Computed values

| Compound | Space group | Method | Cell volume per atom [Å³ per atom] | experiment |
|---|---|---|---|---|
| half-Heusler MnIrSn | - | r2SCAN+rVV10 | 19.2 | volume = 19.69 Å³/atom (diffraction) |
| Sb₂SSeTe | P2₁/m | rev-vdW-DF2 | 28.6 | - |
| Ag₄TeO₅ | I4/m | DFT (r2SCAN) | 13.7 | - |
| Cs₂YbCl₄ | I4/mmm | LAK | 34.8 | - |
| CsRbCa₂As₂ | P4mm | r2SCAN+rVV10 | 35.6 | - |
| Nb₁₀Ge₇ | P3̄1m | DFT (r2SCAN) | 16.7 | - |
| ZrTaNb₄W₂S₁₆ | Amm2 | r2SCAN+D3(BJ) | 19.5 | - |
| CsKMg₂SbAs | Imm2 | DFT (r2SCAN) | 32.6 | - |
| Nb₄VW₃ | Cmmm | DFT (r2SCAN) | 16.5 | - |
| As₂Sb₂Te₃ | C2/m | r2SCAN+rVV10 | 28.7 | - |
| YRh₂Zn₄ | P4₂/mnm | PET-MAD-S 1.6 (machine-learned potential) | 16.3 | - |
| BaPbSrCaTe₄ | P2/m | r2SCANh | 37.4 | - |
| V₃B₂ | P4/mbm | DFT (PBEsol) | 9.6 | volume = 10.02 Å³/atom (diffraction) |
| Cd₂Zn₄S₂TeSe₃ | C2 | hybrid DFT (HSE06) | 22.2 | - |
| InGaAl₈P₈Sb₂ | C2 | PET-OMAD-S+D3(BJ) (machine-learned potential) | 21.7 | - |
| CaSiO₃ | Cmcm | rigid-ion Morse (force field) | 9.9 | CaSiO3 (P-1): volume = 13.36 Å³/atom (diffraction) |